Se3Sr2 (P-1) by AFQMC => energy of cohesion 3.998 eV atom⁻¹
ordered TiS0.5Se1.5, 2D sheet by DFT (PBEsol) => enthalpy of formation -1.2 eV atom⁻¹
Ag2Co3Cu2 (Cm), under 15 GPa by r2SCAN meta-GGA => DOS within ~0.2 eV of EF 0.537 states/eV per atom, spin polarization P close to the Fermi level -54.87 %, max. atomic spin moment ms 1.964 μB
CoPt2W (I4/mmm), ferromagnetic configuration by DFT (PBEsol) => magnetic moment per atom 0.1 μB per atom
H4I2NiO2 (Pmna), under 2.5 GPa by revM06 => calculated bandgap 4.2 eV
Ag3Ni2 (I4/mmm) by MVS => DOS within ~0.2 eV of EF 0.799 states/eV per atom, spin polarization P close to the Fermi level -67.18 %, max. atomic spin moment ms 0.679 μB
Be2BiGe2P3 (C2) by HSE06 hybrid DFT => enthalpy of formation -0.1 eV atom⁻¹
Ca4HgSn2 (R-3m) by PET-OMat-S (machine-learned potential) => K0 32 GPa
PdRhTi6 (Pm-3) by HSE06 hybrid DFT => enthalpy of formation -0.4 eV atom⁻¹
NbZr2Te3SSe2 (Cm) by r²SCAN+D3(BJ) => DOS within ~0.2 eV of EF 0.416 states/eV per atom, VRH shear modulus G 20.57 GPa, aggregate Young's modulus Y (VRH) 50.49 GPa, νH 0.227
Al2N3P2Sb3 (Cm) by DFT (PBEsol) => average volume per atom 19 A^3/atom
DyFe3B2 (P6/mmm) by r2SCAN meta-GGA => DOS within ~0.2 eV of EF 0.965 states/eV per atom, spin polarization P close to the Fermi level -68.69 %, max. atomic spin moment ms 4.722 μB
BaCs2Pb2Te4 (C2/m), [001], [010] shear strain component = +2.4% by revTPSS => calculated bandgap 1.0 eV
Cu2S2Se2SiZn (Fmm2), under 8 GPa by HSE06 hybrid DFT => calculated minimum direct band gap 2.367 eV
WAlO4 (C2/m), +1.2% biaxial strain in the (001) plane by r²SCAN0 => calculated bandgap 3.3 eV
Ba2Ga2MnO6 (R-3m) by DFT-LDA => max. atomic spin moment ms 2.749 μB, magnetocrystalline anisotropy energy (positive for an easy axis) 0.005 meV per atom, K_MCA (> 0 for an easy axis) 0.053 MJ/m³, orbital magnetic moment of the most magnetic element -0.010 μB
Mg2ZnS2Te (P3m1) by r2SCAN meta-GGA => DOS within ~0.2 eV of EF 0.082 states/eV per atom
ordered ScSe0.25S0.75 (Cmmm) by PET-OMAD-S (machine-learned potential) => VRH shear modulus G 52.89 GPa, aggregate Young's modulus Y (VRH) 134.0 GPa, νH 0.267, isotropic aggregate VP 6.317 km s⁻¹, polycrystalline shear wave velocity 3.563 km s⁻¹, θD from the mean sound velocity 452.9 K
CoNiPd2 (P-6m2) by MACE-MPA-0 (machine-learned potential) => average volume per atom 13 A^3/atom
GeIr2SiSr (I4mm) by HSE06 hybrid DFT => elastic constant C33 138.9 GPa, elastic constant C44 87.35 GPa, νH 0.192, isotropic aggregate VP 4.748 km s⁻¹, polycrystalline shear wave velocity 2.933 km s⁻¹, θD from the mean sound velocity 366.0 K
PtSe2 (P21/c) by HSE06 hybrid DFT (remark: doubtful: it includes the strain energy of another functional's geometry) => enthalpy of formation -0.4 eV atom⁻¹
AlO6Y3 (R3), under 6 GPa by DFT (PBEsol) => electron effective mass 0.59 m0
Au2C2N2OS (Pm) by DSH => calculated minimum direct band gap 3.780 eV
1T-hafnium disulfide (P-3m1), -1% [0001] uniaxial strain by HSE12 => calculated minimum direct band gap 3.122 eV, hole eff. mass (directional harmonic avg.) 0.773 m0
Al2As3In4Sb3 (P-4m2), +2.4% (001) biaxial strain by HSE06 hybrid DFT => calculated bandgap 0.3 eV
C4Ge2Si3Sn3 (P3m1), under 3 GPa by r²SCAN+rVV10 => dilatation ΔV/V -3.134 %
FeIr8 (I4/mmm), +1% (001) biaxial strain by r2SCAN meta-GGA => average volume per atom 14 A^3/atom
ZrSnPt2Se8 (P1) by r²SCAN+rVV10 => electron effective mass 0.69 m0
AsSSc3Se (Imm2) by DFT (PBEsol) => enthalpy of formation -1.7 eV atom⁻¹
Hg2Zn3SSe4 (R3m) by DFT (PBEsol) => enthalpy of formation -0.5 eV atom⁻¹
zinc germanate (Zn2GeO4) (R-3), -3% [0001] uniaxial strain by DFT (PBEsol) => calculated minimum direct band gap 2.053 eV; vs observed: unstrained Zn2GeO4 (R-3): band gap 4.4 eV (powder, diffuse reflectance)
zinc metaborate (ZnB2O4) (I4/m) by HSE06 hybrid DFT => average volume per atom 10 A^3/atom